DFT results

Task: estimate the optB88-vdW result for hexagonal MoSSe (P-6m2) (pressurized to 1 GPa).
Answer: volume 19.3 Å³/atom

Task: estimate the r²SCAN result for 2H-Ag ((0001) in-plane biaxial strain of -2%).
Answer: volume 17.0 Å³/atom
Measurements on unstrained Ag (P63/mmc) find a volume of 17.81 Å³/atom (diffraction).

Q: What does PBE give for rhombohedral VInC2 (R3m)?
A: The theoretical smallest direct gap is 1.182 eV.

Q: What does PBE give for trigonal Al5GaPAs5 (P3m1)?
A: The density of states within about 0.4 eV of the Fermi level is 0.280 states/eV per atom.

Q: What does PBEsol give for monoclinic AuSbP2O7 (C2)?
A: The formation energy is -1.62 eV/atom.

Q: What does PBEsol give for orthorhombic Co2MoHfSi2 (Pmn21) (lattice parameters set to TiMoCo2Si2 values)?
A: The density of states within about 0.4 eV of the Fermi level is 0.577 states/eV per atom.

Task: estimate the MEAM (force field) result for rhombohedral NiPd (R-3m) (initial structure: CuPt type).
Answer: energy relative to the R-3m structure -0.33 meV/atom

Task: estimate the PBE result for a 2D sheet of NbHfS4 (biaxially strained in plane by -1%).
Answer: mean distance to the nearest neighbour 2.496 Å, height between the outermost atoms 3.048 Å, shortest distance from Nb to its first shell of neighbours 2.485 Å and longest distance from Nb to its first shell of neighbours 2.494 Å

Task: estimate the PBEsol result for rhombohedral NbZrCN (R3m) ((0001) in-plane biaxial strain of +1%).
Answer: density of states within about 0.2 eV of the Fermi level 0.338 states/eV per atom, mean Fermi velocity 6.708 10⁵ m/s, energy relative to the unstrained cell 3.688 meV/atom and mean in-plane stress, positive in tension 5.258 GPa

Task: estimate the PBE result for tetragonal TaHfC2 (P-4m2) ((100) in-plane biaxial strain of +1%).
Answer: density of states within about 0.2 eV of the Fermi level 0.330 states/eV per atom and mean Fermi velocity 5.957 10⁵ m/s

Q: What does r²SCAN give for tetragonal Pd4Se (P-421c) (+1.5% axial strain in the [001] direction)?
A: The theoretical band gap is 0.00 eV.
As measured, unstrained Pd4Se (P-421c) has a band gap of 0 eV (a metal, no gap).

Task: estimate the HSE06 result for tetragonal AlScLu2O6 (P4/mmm).
Answer: theoretical band gap 4.12 eV

Q: What does PBE give for trigonal AlInNSb (P3m1) (-2% axial strain in the [0001] direction)?
A: The lowest optical phonon at the zone centre (negative if imaginary) is 58.66 cm⁻¹.

Q: What does PBE give for gamma-Ni?
A: The volume is 10.9 Å³/atom.
In the lab, it shows a volume of 10.94 Å³/atom (293 K, diffraction).

Q: What does revTPSS give for InBN2 (P-4m2) (+1.5% uniaxial strain along [110])?
A: The volume is 10.1 Å³/atom.

Q: What does PBEsol give for cubic GeSiO4 (F-43m)?
A: The theoretical band gap is 4.07 eV.

Task: estimate the r²SCAN result for tetragonal ZnSn2MgO4 (P4mm).
Answer: hole mass (harmonic mean over directions) 0.652 m_e

Q: What does PBEsol give for trigonal GaAl5N4As2 (P31m)?
A: The volume is 14.0 Å³/atom.

Q: What does LDA give for AlB5N6 (P-62m) (+3% uniaxial strain along [1-100], other dimensions held)?
A: The electron effective mass is 0.93 m_e.

Q: What does PBE give for monoclinic Ta2N2PCl (Pc) ((010) in-plane biaxial strain of +2%)?
A: The density of states within about 0.4 eV of the Fermi level is 0.276 states/eV per atom, the energy relative to the unstrained cell is 9.206 meV/atom and the mean in-plane stress, positive in tension is 5.035 GPa.

Q: What does SevenNet-0 (machine-learned potential) give for rhombohedral Cr2InCuSe6 (R3) (remark: doubtful: it relaxed to a cell whose proportions differ from the given one's by over 8%)?
A: The volume is 22.1 Å³/atom.

Task: estimate the Tersoff (force field) result for monoclinic GeSi3 (Cm) (under biaxial strain of -3% in the (001) plane, other dimensions fixed).
Answer: energy relative to the unstrained cell 28.41 meV/atom and mean in-plane stress, positive in tension -7.803 GPa

Task: estimate the PET-OMAD-S (machine-learned potential) result for triclinic Ge2Sb2Te5 (P1) (P1-type order, 44% pairs of dissimilar atoms).
Answer: formation energy -0.07 eV/atom
In the lab, Ge2Sb2Te5 (layered tetradymite-like, P-3m1) shows a formation enthalpy of -96.16 kJ/mol (298 K, silver-saturated, extrapolated from 455-505 K, EMF of galvanic cells).

Q: What does PBE give for orthorhombic TiZrPb2O6 (Pmm2) (under biaxial strain of +3.6% in the (001) plane, other dimensions fixed)?
A: The mean distance to the nearest neighbour is 2.054 Å, the shortest distance from Pb to its first shell of neighbours is 2.469 Å and the longest distance from Pb to its first shell of neighbours is 3.065 Å.